Rb2CaMgSb2 in P-4m2 by PET-MAD-S 1.6 (machine-learned potential) => C44 9.75 GPa, ν_VRH 0.240, longitudinal wave velocity of the polycrystalline aggregate 3.280 km/s, vt (polycrystal) 1.918 km/s, ΘD (elastic) 189.8 K
wurtzite-derived Mg2PN3, -0.75% uniaxial strain along [001] by HSE06 => calculated energy gap 5.14 eV; vs experiment: unstrained Mg2PN3 (Cmc21): band gap = 5.0 eV (powder, diffuse reflectance)
C10H3Br2Cl2IN2 in P1, at 2 GPa by r²SCAN+D3(BJ) (remark: doubtful) => electron effective mass 2.92 m_e
C28H30O2S2 in P-1, at 4 GPa by HSE06+D3(BJ) => calculated smallest valence-to-conduction band gap at the same k-point 1.333 eV